At the DFT-PBEsol level, Sc2OsPd (P4/mmm, #123) (same cell size and shape as Sc2OsNi) shows an elastic constant C33 of 301.6 GPa, an elastic constant C44 of 77.56 GPa, a Poisson's ratio (Hill average) of 0.316, a longitudinal speed of sound in a polycrystal of 5.432 km/s, a transverse speed of sound in a polycrystal of 2.818 km/s and an elastic Debye temperature of 375.2 K. According to DFT-PBEsol, Sr2AuO2I (R-3m, #166) has an elastic constant C33 of 81.35 GPa, an elastic constant C44 of 13.80 GPa, a Poisson's ratio (Hill average) of 0.339, a longitudinal speed of sound in a polycrystal of 3.466 km/s, a transverse speed of sound in a polycrystal of 1.710 km/s and an elastic Debye temperature of 197.4 K. At the DFT (r2SCAN) level, TlVF6 (R-3, #148) (same cell size and shape as TlCrF6) (remark: doubtful) shows an elastic constant C33 of 80.49 GPa, an elastic constant C44 of 13.20 GPa, a Poisson's ratio (Hill average) of 0.351, a longitudinal speed of sound in a polycrystal of 3.664 km/s, a transverse speed of sound in a polycrystal of 1.754 km/s and an elastic Debye temperature of 247.5 K. At the DFT (r2SCAN) level, rutile SnO2 shows an elastic constant C33 of 436.4 GPa, an elastic constant C44 of 99.98 GPa, a Poisson's ratio (Hill average) of 0.295, a longitudinal speed of sound in a polycrystal of 7.031 km/s, a transverse speed of sound in a polycrystal of 3.793 km/s and an elastic Debye temperature of 548.4 K. Measurements on SnO2 (P42/mnm) find a C33 of 449.6 GPa (single crystal), a C44 of 103 GPa (single crystal, ultrasonic pulse superposition), a Poisson's ratio of 0.29 (298 K), a longitudinal speed of sound of 7.062 km/s (rutile, 298 K, Hill average from single-crystal constants, ultrasonic pulse), a transverse speed of sound of 3.84 km/s (rutile) and a Debye temperature of 563 K (rutile). At the hybrid DFT (HSE06) level, Ti2TaNbCu2Al10 (I4/mmm, #139) shows an elastic constant C33 of 219.7 GPa, an elastic constant C44 of 73.12 GPa, a Poisson's ratio (Hill average) of 0.242, a longitudinal speed of sound in a polycrystal of 6.576 km/s, a transverse speed of sound in a polycrystal of 3.835 km/s and an elastic Debye temperature of 507.1 K. According to DFT (r2SCAN), Ir2Ga2Sn (P-3m1, #164) has an elastic constant C33 of 267.5 GPa, an elastic constant C44 of 36.63 GPa, a Poisson's ratio (Hill average) of 0.370, a longitudinal speed of sound in a polycrystal of 4.328 km/s, a transverse speed of sound in a polycrystal of 1.963 km/s and an elastic Debye temperature of 255.1 K. At the GFN1-xTB (tight binding) level, Zr5S8 (R-3m, #166) (remark: doubtful: it relaxed to a cell whose proportions differ from the given one's by over 8%) shows an elastic constant C33 of 50.30 GPa, an elastic constant C44 of 22.31 GPa, a Poisson's ratio (Hill average) of 0.294, a longitudinal speed of sound in a polycrystal of 4.194 km/s, a transverse speed of sound in a polycrystal of 2.265 km/s and an elastic Debye temperature of 267.7 K. At the DFT-PBEsol level, TaTi2Mo3 (I4/mmm) shows an elastic constant C33 of 281.7 GPa, an elastic constant C44 of 26.73 GPa, a Poisson's ratio (Hill average) of 0.412, a longitudinal speed of sound in a polycrystal of 5.050 km/s, a transverse speed of sound in a polycrystal of 1.956 km/s and an elastic Debye temperature of 263.9 K. At the DFT (r2SCAN) level, BaMgAg2Nb2O8 (P-3) (on the lattice of BaMgAg2As2O8) shows an elastic constant C33 of 162.9 GPa, an elastic constant C44 of 33.46 GPa, a Poisson's ratio (Hill average) of 0.374, a longitudinal speed of sound in a polycrystal of 5.269 km/s, a transverse speed of sound in a polycrystal of 2.360 km/s and an elastic Debye temperature of 332.4 K. At the DFT (r2SCAN) level, Sc3Au2Cu (P-3m1, #164) shows an elastic constant C33 of 166.9 GPa, an elastic constant C44 of 37.77 GPa, a Poisson's ratio (Hill average) of 0.332, a longitudinal speed of sound in a polycrystal of 4.310 km/s, a transverse speed of sound in a polycrystal of 2.161 km/s and an elastic Debye temperature of 272.1 K. According to rev-vdW-DF2, O1-NiO2 (P-3m1) (started as C2/m) has an elastic constant C33 of 39.63 GPa, an elastic constant C44 of 11.06 GPa, an energy relative to the P-3m1 structure of 0.01 meV/atom and a Poisson's ratio (Hill average) of 0.245. At the hybrid DFT (HSE06) level, Ir5Pd (P4/mmm, #123) (same cell size and shape as Pt5Pd) shows an elastic constant C33 of 388.0 GPa, an elastic constant C44 of 175.7 GPa, a Poisson's ratio (Hill average) of 0.240, a longitudinal speed of sound in a polycrystal of 4.714 km/s, a transverse speed of sound in a polycrystal of 2.757 km/s and an elastic Debye temperature of 368.5 K.